- Fe7Ni3 (C2/m), +2% uniaxial strain along [001]: PBEsol net spin moment 1.81 μB/atom; vs experiment: unstrained Fe0.7Ni0.3 (alloy): saturation moment per atom = 2.272 μB (2 K, mean moment, mainly bcc with minor fcc before annealing)
- Fe<sub>4</sub>PdCo<sub>2</sub> (I4mm), +1.6% biaxial strain in the (110) plane, other dimensions held: HSE06 net spin moment 2.32 μB/atom
- ordered SnS<sub>0.75</sub>Te<sub>0.25</sub> (Amm2): PET-MAD-S 1.6 (machine-learned potential) (remark: doubtful: it relaxed to a cell whose proportions differ from the given one's by over 8%) heat of formation -0.38 eV atom⁻¹
- Te (P3<sub>1</sub>21), +1.2% uniaxial strain along [0001]: PBEsol (remark: doubtful: it relaxed to a cell whose proportions differ from the given one's by over 8%) volume 31.7 A^3/atom; vs experiment: unstrained Te (P3121): volume = 33.94 Å³/atom (diffraction)